Calculated properties

Q: What does r2SCAN give for Zn2SnPbTe4 in C2/m?
A: The average volume per atom is 28 Å³ per atom.

Q: What does r2SCAN give for LiCoC4O4 in P-43m (at 8 GPa)?
A: The average volume per atom is 15 Å³ per atom.

Q: What does r2SCAN give for KSbSeTe in R3m?
A: The average volume per atom is 32 Å³ per atom.

Task: estimate the PBEsol result for SnSeO in P31 (-1% biaxial strain in the (0001) plane).
Answer: average volume per atom 24 Å³ per atom

Task: estimate the r2SCAN result for NaBaCdP in P4/nmm.
Answer: average volume per atom 29 Å³ per atom

Task: estimate the MACE-MPA-0 (machine-learned potential) result for NiV2S4 in C2/m.
Answer: average volume per atom 15 Å³ per atom

Task: estimate the SevenNet-l3i5 (machine-learned potential) result for MoMnIrGe in F-43m (+2% uniaxial strain along [001]).
Answer: average volume per atom 14 Å³ per atom

Q: What does LDA give for TiPdGe in Pnma?
A: The average volume per atom is 15 Å³ per atom.
As measured, TiPdGe (P-62m) has a volume of 15.52 Å³/atom (293 K, diffraction).

Task: estimate the PET-OMAD-S+D3(BJ) (machine-learned potential) result for C20H10N2 in P-1 (at 1.5 GPa).
Answer: average volume per atom 9 Å³ per atom
In experiments on C20H10N2 (P-1) at ambient pressure, the volume is 10.24 Å³/atom (100 K, diffraction).

Q: What does PBEsol give for Ni2In-type Mn2Sn in P63/mmc (no spin)?
A: The average volume per atom is 14 Å³ per atom.
In experiments on Mn2Sn (P63/mmc), the volume is 15.23 Å³/atom (diffraction).

Q: What does PBEsol give for Al2Rh3Fe in P4/mmm (-1.6% biaxial strain in the (001) plane)?
A: The average volume per atom is 13 Å³ per atom.

Q: What does vdW-DF-C09 give for Y2SrCl8 in P4/mmm?
A: The average volume per atom is 26 Å³ per atom.

Q: What does PET-OMat-S (machine-learned potential) give for Fe4V3 in I4/mmm (+1% biaxial strain in the (001) plane)?
A: The average volume per atom is 12 Å³ per atom.

Q: What does HSE06+D3(BJ) give for C5Cl2BrI2N in P21/c?
A: The average volume per atom is 22 Å³ per atom.

Task: estimate the PET-OMat-S (machine-learned potential) result for LuMn6Se8 in Fm-3m (-1% uniaxial strain along [111]) (remark: not the ground state).
Answer: average volume per atom 30 Å³ per atom

Task: estimate the PBEsol result for CuPdCo4 in P-6 (-0.8% uniaxial strain along [11-20]).
Answer: average volume per atom 11 Å³ per atom